Simulation summary

According to GGA-PBE, PbSrGeO4 (P212121) (+2.25% biaxial strain in the (010) plane) has a longest distance from O to its first shell of neighbours of 1.808 Å and a strain normal to the (010) plane of -1.251 %. According to GGA-PBE, CrTi2CN2 (P-3m1) has a resistivity times mean free path, ρλ (mean over directions) of 13.12 10⁻¹⁶ Ω m², a resistivity times mean free path, ρλ (in the basal plane) of 12.48 10⁻¹⁶ Ω m² and a resistivity times mean free path, ρλ (along c) of 14.60 10⁻¹⁶ Ω m². According to GGA-PBEsol, Hf2VN3 (P2/m) (+1.2% biaxial strain in the (001) plane) has a longest distance from Hf to its first shell of neighbours of 2.287 Å and a strain normal to the (001) plane of -0.961 %. At the DFT-LDA level, La2Sc2Si3 (P-6m2) (on the lattice of La2Y2Si3) shows a density of states within about 0.2 eV of the Fermi level of 1.064 states/eV per atom. At the PBE+D3(BJ) level, Zr2S3Te (P3m1) (+3% biaxial strain in the (0001) plane) shows a volume of 24.0 Å³/atom. At the GGA-PBEsol level, Hf2ZrN4 (R3m) shows an elastic constant C13 of 149.7 GPa, an elastic constant C33 of 375.4 GPa, an elastic constant C44 of 81.43 GPa, a Poisson's ratio (Hill average) of 0.321, a longitudinal speed of sound in a polycrystal of 6.157 km/s and a transverse speed of sound in a polycrystal of 3.160 km/s. According to PBE+D3(BJ), Mo2S3Se (P3m1) (+2.4% uniaxial strain along [11-20]) has a volume of 18.1 Å³/atom. At the r²SCAN level, PdBi (P21/c) shows a volume of 21.5 Å³/atom. Experiment gives PdBi (P63/mmc) a volume of 22.04 Å³/atom (diffraction).